Computed values

Formula & Symmetry & Case & Method & Remark & Result & measured \\
\hline
Ba2LaTaO6 & C2/m & S substituting for O (4-fold site), 16.7% S & DFT-HSE06 & - & computed largest gap near EF 4.021 eV; computed gap between the highest occupied and lowest unoccupied levels 4.021 eV & - \\
SnGaF5 & C2/c & Au substituting for Sn, 1 in 4 & DFT-HSE06 & - & computed largest gap near EF 2.958 eV; computed gap between the highest occupied and lowest unoccupied levels 1.394 eV; total magnetic moment per cell 1 μB; highest spin magnetic moment among all atomic sites 0.630 μB & - \\
Ti₃Si₅C₈ & Pm, no. 6 & - & DFT (LDA) & - & computed largest gap near EF 1.130 eV; computed gap between the highest occupied and lowest unoccupied levels 1.130 eV & - \\
cesium nickel fluoride CsNiF₃ & R3m, no. 160 & - & mBEEF & - & computed largest gap near EF 3.233 eV; computed gap between the highest occupied and lowest unoccupied levels 3.233 eV & - \\
Zn₄Hg₂S₃Se₃ & P1, no. 1 & neutral missing Zn atom (v_Zn) (site 1 of 4), cell size N_atoms = 24 & sX-LDA & doubtful: a hybrid seldom loses a moment, so this one has probably kept a false state from its start & computed largest gap near EF 1.500 eV; computed gap between the highest occupied and lowest unoccupied levels 0.000 eV; total magnetic moment per cell 0.000 μB; highest spin magnetic moment among all atomic sites 0.011 μB & - \\
chalcopyrite AlAgSe₂ & I-42d, no. 122 & Sb-for-Se substitution (Sb_Se), 1 of 16 replaced & DD-r2SCANH & - & computed largest gap near EF 1.219 eV; computed gap between the highest occupied and lowest unoccupied levels 1.219 eV; total magnetic moment per cell 1 μB; highest spin magnetic moment among all atomic sites 0.294 μB & undoped AlAgSe2 (I-42d): band gap = 2.55 eV \\
M'-YTaO4 & P2/c & - & B3LYP & - & computed largest gap near EF 5.926 eV; computed gap between the highest occupied and lowest unoccupied levels 5.926 eV & optical gap = 5.1 eV (at an unstated temperature, from absorption and luminescence, on a powder) \\
titanium sulfide TiS₂ & I4₁/amd, no. 141 & Sn-for-Ti substitution (Sn_Ti), 1 of 8 replaced & r2SCANh & - & computed largest gap near EF 0.477 eV; computed gap between the highest occupied and lowest unoccupied levels 0.477 eV & undoped TiS2 (CdI2 type, P-3m1): band gap = 0.3 eV (single crystal) \\
β-PbO₂ & - & - & HSEsol & - & computed largest gap near EF 0.432 eV; computed gap between the highest occupied and lowest unoccupied levels 0.432 eV & optical gap = 1.7 eV (β) \\
B-V₂O₅ & C2/c, no. 15 & C-for-O substitution (C_O) (site 1 of 3), 5% C doping & DFT-HSE06 & - & computed largest gap near EF 1.475 eV; computed gap between the highest occupied and lowest unoccupied levels 1.475 eV; total magnetic moment per cell 2 μB; highest spin magnetic moment among all atomic sites 0.805 μB & undoped V2O5 (Pmmn): band gap = 2.3 eV \\
ordered In₀.₄Al₀.₆N & R3m, no. 160 & neutral missing Al atom (v_Al) (site 2 of 3), cell size N_atoms = 40 & DFT-HSE06 & - & computed largest gap near EF 1.383 eV; computed gap between the highest occupied and lowest unoccupied levels 0.000 eV; total magnetic moment per cell 3 μB; highest spin magnetic moment among all atomic sites 0.567 μB & - \\
B1 ZnO & - & - & optB88-vdW & - & computed largest gap near EF 1.011 eV; computed gap between the highest occupied and lowest unoccupied levels 1.011 eV & ZnO (wurtzite, P63mc): band gap = 3.2 eV \\
rock-salt MgSe & - & - & DFT-PBEsol & - & computed largest gap near EF 1.771 eV; computed gap between the highest occupied and lowest unoccupied levels 1.771 eV & MgSe (zinc blende, F-43m): band gap = 4.05 eV (300 K) \\
LiH2OCl & Pmma & N substituting for O, 1 in 8 & DD-RSH-CAM & doubtful & computed largest gap near EF 6.714 eV & - \\
elpasolite-type FeLiK₂F₆ & - & - & DD-r2SCANH & - & computed largest gap near EF 9.387 eV; computed gap between the highest occupied and lowest unoccupied levels 9.387 eV; highest spin magnetic moment among all atomic sites 4.398 μB & - \\
indium sulfide InS & Pnnm, no. 58 & - & DFT-HSE06 & - & computed largest gap near EF 2.206 eV; computed gap between the highest occupied and lowest unoccupied levels 2.206 eV & band gap = 1.9 eV (orthorhombic) \\
β-CuCNS & R3m, no. 160 & - & r2SCAN0 & - & computed largest gap near EF 4.453 eV; computed gap between the highest occupied and lowest unoccupied levels 4.453 eV & band gap = 3.6 eV (beta, hexagonal (rhombohedral), powder, UV-visible absorption) \\
β-Ga₂Se₃ & - & Nb-for-Ga substitution (Nb_Ga) (site 2 of 2), 1 of 12 replaced & DFT-HSE06 & - & computed largest gap near EF 1.481 eV; computed gap between the highest occupied and lowest unoccupied levels 1.481 eV; total magnetic moment per cell 2 μB; highest spin magnetic moment among all atomic sites 1.280 μB & undoped Ga2Se3 (β, Cc): band gap = 1.96 eV (300 K, indirect, electroabsorption) \\
NiNa₄TeO₆ & P-1, no. 2 & neutral missing Ni atom (v_Ni), cell size N_atoms = 48 & DFT-HSE06 & doubtful & computed largest gap near EF 1.567 eV & - \\
Sr4TiCoO8 & Cmmm & S substituting for O (next to 1 Co), 1 in 16 & r2SCAN+rVV10 & - & computed largest gap near EF 0.405 eV; computed gap between the highest occupied and lowest unoccupied levels 0.405 eV & - \\
Nb3Ni5Sb5 & C2 & neutral Nb interstitial, 26-atom cell & rev-vdW-DF2 & - & computed largest gap near EF 0.411 eV; computed gap between the highest occupied and lowest unoccupied levels 0.000 eV & - \\
spinel Ga₂ZnO₄ & - & Au-for-Ga substitution (Au_Ga), 25% Au doping & TM & doubtful: the cell isn't fully relaxed & computed largest gap near EF 0.944 eV; computed gap between the highest occupied and lowest unoccupied levels 0.000 eV & - \\
gallium vanadium oxide GaVO₄ & Pnc2, no. 30 & - & vdW-DF2 & - & computed largest gap near EF 2.006 eV; computed gap between the highest occupied and lowest unoccupied levels 2.006 eV & - \\
NbTaMgBa₃O₉ & P3m1, no. 156 & neutral missing O atom (v_O) (next to 1 Mg and 1 Ta), cell size N_atoms = 30 & DFT-PBEsol & - & computed largest gap near EF 2.344 eV; computed gap between the highest occupied and lowest unoccupied levels 0.000 eV & - \\
Hf4SnS7Se3 & P3m1 & - & DD-PBE0 & - & computed largest gap near EF 1.228 eV; computed gap between the highest occupied and lowest unoccupied levels 1.228 eV & - \\
silver gold gallium fluoride Ag₂AuGaF₆ & C2/m, no. 12 & neutral Cu interstitial (Cuᵢ), cell size N_atoms = 30 & PBEsol+U & doubtful & computed largest gap near EF 0.240 eV & - \\
MgB₂GeO₆ & R-3, no. 148 & neutral missing B atom (v_B), cell size N_atoms = 40 & DSH & doubtful & computed largest gap near EF 5.560 eV & - \\
MgZn3S4 & I-42m & Sb substituting for S, 1 in 16 & DFT-PBEsol & doubtful & computed largest gap near EF 1.151 eV & Zn0.75Mg0.25S (alloy, P63mc): band gap = 3.95 eV (film, 300 K, optical transmission) \\
ZrHf₂S₂Se₄ & - & sheet & rVV10 & - & computed largest gap near EF 0.737 eV; computed gap between the highest occupied and lowest unoccupied levels 0.737 eV & - \\
strontium tin oxide SrSnO₃ & Imma, no. 74 & Mo-for-Sn substitution (Mo_Sn), 1 of 8 replaced & DFT-HSE06 & - & computed largest gap near EF 2.257 eV; computed gap between the highest occupied and lowest unoccupied levels 1.580 eV; total magnetic moment per cell 2 μB & SrSnO3 (Pnma): optical gap = 3.88 eV (298 K, direct allowed transition, undoped, UV-visible absorption) \\
titanium platinum nickel silicide Ti₂PtNiSi₂ & R3m, no. 160 & - & DD-PBE0 & - & computed largest gap near EF 1.122 eV; computed gap between the highest occupied and lowest unoccupied levels 1.122 eV & - \\
MnRh2S4 & I41/amd & - & DFT-HSE06 & - & computed largest gap near EF 1.866 eV; computed gap between the highest occupied and lowest unoccupied levels 1.866 eV; highest spin magnetic moment among all atomic sites 4.355 μB & - \\